According to AM05, LaAuZn2Al (Imm2) has a DOS near E_F (about ±0.2 eV) of 0.621 states/eV per atom.
According to HSE06, ordered Ba0.5Ca0.5AuAg (No. 164) (at 2 GPa) has an average volume per atom of 25.4 Å³/atom.
According to SevenNet-l3i5+D3(BJ) (machine-learned potential), Ag2CdSiSe4 (No. 121) has an isotropic shear modulus μ (Hill approximation) of 9.13 GPa, a Young's modulus E in the Hill approximation of 25.93 GPa, a C11 of 61.88 GPa, a C12 of 52.62 GPa, a C13 of 48.58 GPa and a C33 of 64.85 GPa.
At the PBEsol level, Mn2RuAl3 (No. 123) shows a DOS near E_F (about ±0.4 eV) of 0.752 states/eV per atom, a near-E_F spin polarization of -56.17 % and a largest local magnetic moment (spin contribution) of 2.035 μB.
At the SOGGA level, Al7N2P4As (No. 160) (on the lattice of Ga7N2P4As) shows a computed E_g of 0.00 eV.
In experiments on AgAlO2 (P63/mmc) at ambient pressure, the volume is 11.09 Å³/atom (diffraction). At the HSE06 level, delafossite AgAlO2 (No. 166) (at 1.5 GPa) shows an average volume per atom of 10.9 Å³/atom.
Experiment gives MoTe2 (P63/mmc) a smallest direct gap of 1.06 eV (roughly, as the A exciton's energy, at an unstated temperature, by spectroscopic ellipsometry, on exfoliated multilayer flakes). At the DD-r²SCANH level, alpha-MoTe2 (-0.5% uniaxial strain along [0001]) shows a computed minimum direct band gap of 1.330 eV.
According to GAM, Ga5BN6 (No. 156) has a relative permittivity ε_r (electronic contribution, averaged over directions) of 5.449, a long-wavelength index of refraction (isotropic average) of 2.334 and an optical birefringence (extraordinary minus ordinary) of -0.018.
At the PBEsol level, Li2TlI3 (No. 115) (at 1 GPa) shows a lowest ω_opt(Γ) (< 0 if imaginary) of 22.18 cm-1, a relative permittivity ε_r (electronic contribution, averaged over directions) of 4.637, a long-wavelength index of refraction (isotropic average) of 2.153 and an optical birefringence (extraordinary minus ordinary) of -0.099.
At the LDA level, β-Sn (No. 141) (+2% biaxial strain in the (110) plane, other dimensions held) shows a lowest ω_opt(Γ) (< 0 if imaginary) of 44.74 cm-1.
At the HSE06 level, ScAlTa2O8 (Imm2) shows a computed E_g of 4.46 eV.
According to PBEsol, Mg2CdZn2O5 (R3m) has a computed E_g of 0.61 eV.
At the DD-RSH-CAM level, Hf3S3Se2Te (R3) shows a computed minimum direct band gap of 2.042 eV.
At the PBEsol level, ordered Mg0.25Zn0.75Se0.75Te0.25 (No. 38) shows a lowest ω_opt(Γ) (< 0 if imaginary) of 47.53 cm-1.
According to HSEsol, ZrAuGa (No. 186) has an average volume per atom of 18.1 Å³/atom.
According to PET-OMat-S (machine-learned potential), MgY2SiO6 (No. 148) has an average volume per atom of 10.6 Å³/atom.
At the PET-MAD-S 1.6 (machine-learned potential) level, Fr2NaInF6 (No. 225) shows a lowest ω_opt(Γ) (< 0 if imaginary) of -29.60 cm-1.
According to AM05, Ca2Pd2Ru2Si3Ge (C2) has a DOS near E_F (about ±0.4 eV) of 0.417 states/eV per atom.
According to LDA, MoNi3Zn2 (No. 123) has an average volume per atom of 11.5 Å³/atom.
At the PET-OMat-S (machine-learned potential) level, NaCdIrH6 (No. 216) (remark: without LO-TO splitting) shows a highest phonon wavenumber at q = 0 (without LO–TO splitting) of 2076 cm-1.
According to PET-MAD-S 1.6 (machine-learned potential), Y3LiAl3Ge2 (No. 189) (remark: without LO-TO splitting) has a highest phonon wavenumber at q = 0 (without LO–TO splitting) of 431 cm-1.
According to HSE06, IrRhPt10 (No. 139) has a DOS near E_F (about ±0.4 eV) of 1.109 states/eV per atom and an energy relative to the composition-weighted average of RhPt5 and IrPt5 in their P4/mmm forms of -2.839 meV/atom.
At the r2SCAN level, TlVOBr3Cl (P1) (remark: doubtful) shows an electron effective mass of 1.23 m₀.
According to PBEsol, ordered Zr0.5Ti0.5ZnSi2 (No. 99) (on the lattice of ZrTiCu2Si4) has a room-temperature resistivity of 39.6 μΩ cm.
Experiment gives unstrained CdTe (zinc blende, F-43m) a band gap of 1.5 eV. At the HSE06 level, cinnabar-type CdTe (No. 152) (+0.5% uniaxial strain along [1-100]) shows a computed minimum direct band gap of 0.918 eV, an energy relative to the unstrained structure of 0.107 meV/atom and a uniaxial stress (tension positive) of 0.224 GPa.
According to PET-OMat-S (machine-learned potential), Na3Ba3P2Sb (No. 189) has a C44 of 23.94 GPa, a VRH Poisson's ratio of 0.219, an aggregate compressional wave velocity V_P of 3.836 km/s, a speed of sound (shear waves, polycrystal) of 2.302 km/s and a Debye temperature derived from elastic moduli of 241.3 K.
At the r²SCAN+D3(BJ) level, Rh3P3I5Cl (P31m) shows an average volume per atom of 24.8 Å³/atom.
At the r²SCAN+rVV10 level, Zr2AgAuZn2 (No. 187) (at 7.5 GPa) shows a DOS near E_F (about ±0.2 eV) of 0.494 states/eV per atom.
According to SevenNet-l3i5 (machine-learned potential), half-Heusler MgAuSn (remark: without LO-TO splitting) has a highest phonon wavenumber at q = 0 (without LO–TO splitting) of 171 cm-1.
According to WC, BaZn2Sn (No. 166) has a DOS near E_F (about ±0.2 eV) of 0.648 states/eV per atom and a Fermi-surface average of v_F of 4.861 10⁵ m/s.
According to r²SCAN+rVV10, InGaScP3 (P63mc) has an average volume per atom of 23.9 Å³/atom.
At the LDA level, Zr3GaN (No. 63) (remark: doubtful: it includes the strain energy of another functional's geometry) shows an E_f of -1.26 eV/atom.